PBEsol run on epsilon-FeSi-type nickel monosilicide, neutral H_i, periodic cell with 32 atoms finished: density of states within about 0.4 eV of the Fermi energy = 0.369 states/eV per atom
r2SCAN+D3(BJ) run on ordered Zr0.5Ti0.5Se1.5Te0.5 (No. 6), 2D slab, 5L (remark: doubtful) finished: work function Φ = 5.21 eV
PBEsol run on RuNi (1 0 1) (No. 123), film 6.4 angstroms in thickness (remark: doubtful: it includes the strain energy of another functional's geometry) finished: γ_surf = 2.37 J/m²
r2SCAN run on SnWO5 (Pmc21) finished: volume per atom = 13.2 A^3/atom
LDA run on Sb2SeTe2, As_Se in a sheet, biaxial ε_∥ = +1.2%, doping level 1 in 7 (remark: doubtful) finished: total spin moment per cell = 0.003 μB, largest atomic spin magnetic moment = 0.000 μB
PBE+D3 run on ordered InSe0.5S0.5 (No. 160), 2D slab, layer number N = 1 (remark: doubtful) finished: EA = 4.55 eV
PW91 run on NdNi2Si2 (I4/mmm) finished: magnetization M = 0.68 Bohr magnetons per atom
r2SCAN run on Sn2S3Se, sheet finished: EA = 5.17 eV
r2SCAN+D3(BJ)-ATM run on ordered Rb1.5K0.5HF (No. 139), neutral V_Rb (next to 4 F and 2 H), periodic cell with 32 atoms (remark: doubtful: the moment doesn't fit the electron count, so bands are partly filled on this k-mesh) finished: total spin moment per cell = 0.852 μB, largest atomic spin magnetic moment = 0.175 μB
PBE run on ordered Ge1.5Si1.5N4 (No. 9), C_N (site 1 of 8), 1 out of 16 finished: total spin moment per cell = 1 μB, largest atomic spin magnetic moment = 0.431 μB
LDA run on rock-salt indium monoselenide (1 1 0) (No. 225), film 10.5 angstroms in thickness (remark: doubtful: it includes the strain energy of another functional's geometry) finished: γ_surf = 0.45 J/m²
PBE run on Li2Mg (Cmcm), (100) surface, 9.8 Å film finished: work function Φ = 3.50 eV
PBE run on L12 Ni3Mn (Pm-3m) finished: density of states within about 0.2 eV of the Fermi energy = 1.056 states/eV per atom, Fermi-surface average of v_F = 2.533 10⁵ m/s, degree of spin polarisation around E_F = 9.05 %, largest atomic spin magnetic moment = 3.107 μB; vs experiment: ordered moment = 3.5 μB (for Mn, neutron diffraction)
MACE-MPA-0 (machine-learned potential) run on ordered Cd0.5Zn0.5Al2O4 (No. 12) finished: E_form = -2.51 eV per atom
SevenNet-l3i5 (machine-learned potential) run on ordered Hf0.5Ti0.5O2 (0 0 1) (No. 4), film 5.0 angstroms in thickness finished: γ_surf = 2.02 J/m²
PBE run on WZ indium phosphide (11-20), film 4.2 angstroms in thickness finished: γ_surf = 0.44 J/m²; vs experiment: InP (F-43m): surface energy = 0.86 J/m² (single crystal, (110) face, indentation bend fracture)
LAK run on A15 triniobium aluminide, Hf_Nb, 1 out of 24 finished: density of states within about 0.4 eV of the Fermi energy = 1.114 states/eV per atom
rSCAN run on Sn2GeSeTe2 (No. 156), neutral V_Ge, 24-atom supercell, referenced to the pure elements (remark: doubtful: it includes the strain energy of another functional's geometry) finished: formation energy E_f = 0.13 eV
PET-OMat-S (machine-learned potential) run on NaLiGaH2 (1 1 0) (No. 107), film 6.4 angstroms in thickness finished: γ_surf = 0.18 J/m²
r2SCAN run on Hf2TiNbO8 (No. 119) (remark: doubtful: it includes the strain energy of another functional's geometry) finished: HfNbO4–HfTiO4 mixing energy (I41/amd endmembers as reference) = -32.70 meV per atom
LDA run on ordered Hf0.75Zr0.25Se2 (No. 10), neutral V_Hf (site 1 of 3), periodic cell with 24 atoms finished: largest atomic spin magnetic moment = 0.000 μB
PBE run on ordered Sn0.5Si0.5S0.5Te0.75Se0.75, 2D slab finished: computed VBM–CBM gap = 0.00 eV
r2SCAN+D3(BJ)+SOC run on TaSn2S3Se3 (Cm), sheet, 1 layer finished: density of states within about 0.2 eV of the Fermi energy = 0.188 states/eV per atom
AM05 run on Cd4MgZnSe2Te4 (No. 156) (remark: doubtful: it includes the strain energy of another functional's geometry) finished: Cd2ZnSeTe2–Cd2MgSeTe2 mixing energy (P3m1 endmembers as reference) = -20.41 meV per atom